Formula	Space group	System	Theory	Remark	Result	lab value
tetragonal intermetallic CrAl4	I4/m, #87	(110) facet, 9.1 Å thick film	r²SCAN+SOC	-	density of states within about 0.2 eV of the Fermi level 0.440 states/eV per atom; largest spin moment on one atom 2.466 μB; largest orbital moment on one atom, in size 0.005 μB	-
orthorhombic La4SbSe3	Pmmm, #47	-	DFT-PBEsol	-	volume 29 Å³ per atom	-
SbN2F5	Immm	C substituting for N, 1 in 8	DFT (LDA)	doubtful: it includes the strain energy of another functional's geometry	substitution energy 5.1 eV	-
tetragonal intermetallic TiIr2Ga	P4/mmm, #123	vanadium-on-titanium substitution, sublattice concentration 1/8	SevenNet-0 (machine-learned potential)	-	substitution energy 1.2 eV	-
tetragonal intermetallic SrCa2Au	P4/mmm, #123	neutral calcium vacancy defect, vs. pure elements, 32 atoms/cell	DFT-HSE06	doubtful: it includes the strain energy of another functional's geometry	formation energy 1.3 eV	-
monoclinic potassium sodium thorium oxide (K2Na2ThO4)	C2/m, #12	-	MACE-MPA-0 (machine-learned potential)	-	lowest optical phonon at the zone centre (negative if imaginary) 91.12 cm⁻¹	-
monoclinic HfTi2Te4Se2	C2/c, #15	-	MS-B86bl	doubtful: it includes the strain energy of another functional's geometry	formation energy -0.9 eV per atom	-
LaCoGeN	P4/nmm	(100) surface, 3.8 Å film	HISS	-	largest spin moment on one atom 1.857 μB	-
W2MoGe2Si4	I4mm	(110) surface, 4.6 Å film	DFT-PBEsol	-	density of states within about 0.2 eV of the Fermi level 0.761 states/eV per atom	-
WMoRuCo5	Amm2	-	DFT-PBEsol	-	theoretical band gap 0.0 eV	-
KCuTe	P63/mmc	-	DFT-r2SCAN	-	lattice constant a 4.440 Å; lattice constant c 10.07 Å	a = 4.46 Å
orthorhombic intermetallic La5Ru2Zn	Fmmm, #69	neutral zinc vacancy defect, vs. pure elements, 32 atoms/cell	MACE-MPA-0 (machine-learned potential)	-	formation energy 1.0 eV	-
Hf2Zr3Sb3	P63/mcm	Ta substituting for Hf, 1 in 8	PET-OMAD-S (machine-learned potential)	-	substitution energy 0.8 eV	-
Mn5Co2	C2/c	(001) surface, 12.4 Å film	DFT-PBEsol	doubtful	mean distance to the nearest neighbour 2.355 Å; distance between the film's outermost nuclei 11.97 Å; shortest distance between two atoms 2.312 Å	-
orthorhombic intermetallic Sr2Pt2GaAl	Ibam, #72	(110) facet, 11.4 Å thick film	DFT-r2SCAN	-	density of states within about 0.2 eV of the Fermi level 0.599 states/eV per atom	-
VPd6Sb	P4/mmm	neutral Sb-on-V antisite, 32-atom cell, from the pure elements	r²SCAN+D3(BJ)-ATM	doubtful: it includes the strain energy of another functional's geometry	formation energy -0.4 eV	-
rhombohedral Cd3Zn2SeTe4	R3m, #160	-	PET-MAD-S 1.6 (machine-learned potential)	-	volume 31 Å³ per atom	-
cubic intermetallic TiRh3	Pm-3m, #221	(111) facet, 11.0 Å thick film	optB88-vdW	-	work function 4.6 eV	-
tetragonal intermetallic Y2AgCu4Ga3	P-4m2, #115	neutral yttrium vacancy defect, vs. pure elements, 30 atoms/cell	DFT (LDA)	doubtful: it includes the strain energy of another functional's geometry	formation energy 4.2 eV	-
monoclinic Cd4Zn2S5Te	Cm, #8	neutral tellurium on the cadmium site (site 3 of 4), vs. pure elements, 24 atoms/cell	DFT-PBEsol	doubtful: it relaxed to a cell whose proportions differ from the given one's by over 8%	formation energy 2.9 eV	-
orthorhombic potassium phosphide (KP)	P2_12_12_1, #19	(100) facet, 12.0 Å thick film	SCAN	doubtful: the gap is so narrow that the bands may be crossed or inverted	theoretical band gap 0.0 eV	-
La5Si3O	P63/mcm	N substituting for O, 1 in 4	TASK	-	density of states within about 0.4 eV of the Fermi level 0.381 states/eV per atom	-
monoclinic Mo3S2SeTe3	Cm, #8	iron-on-molybdenum substitution (next to 1 S, 2 Se and 3 Te), sublattice concentration 1/15	r²SCAN+rVV10	-	substitution energy 2.3 eV	-
tetragonal intermetallic Ir4PtAl5	P4/mmm, #123	-	MS-B86bl	-	density of states within about 0.2 eV of the Fermi level 0.185 states/eV per atom	-
monoclinic SrTeO4	C2/c, #15	neutral strontium on the tellurium site, 24-atom simulation cell	DFT-HSE06	-	theoretical gap between filled and empty levels 1.911 eV; net spin moment of the cell 4 μB	-
tetragonal intermetallic Nb2Pd	I4/mcm, #140	(101) facet, 9.9 Å thick film	WC	-	density of states within about 0.2 eV of the Fermi level 1.218 states/eV per atom	-
tetragonal intermetallic V4Rh4Co	I4/mmm, #139	(001) facet, 3.6 Å thick film	DFT-HSE06	doubtful: it includes the strain energy of another functional's geometry	surface energy 2.7 J/m²	-
ScPd5Zn4	P4/mmm	(110) surface, 6.7 Å film	DFT-HSE06	doubtful: it includes the strain energy of another functional's geometry	surface energy 1.1 J/m²	-
tetragonal intermetallic Ti5ZnGa2	I4/mmm, #139	-	MACE-MPA-0 (machine-learned potential)	-	elastic constant C44 86.55 GPa; Poisson's ratio (Hill average) 0.307; longitudinal speed of sound in a polycrystal 5.626 km/s; transverse speed of sound in a polycrystal 2.969 km/s; elastic Debye temperature 392.3 K	-
rhombohedral palladium gold bismuth antimonide (Pd3AuBi2Sb6)	R-3, #148	lead-on-bismuth substitution, sublattice concentration 1/8	DFT-r2SCAN	-	density of states within about 0.4 eV of the Fermi level 0.392 states/eV per atom	-
hexagonal nickel germanide (Ni2Ge)	P6_3/mmc, #194	antimony-on-germanium substitution, sublattice concentration 1/12	BEEF-vdW	-	substitution energy 0.7 eV	-
monoclinic HfTaS3Se	Pm, #6	2D form, 2-layer	HSEsol	doubtful	work function 5.2 eV	-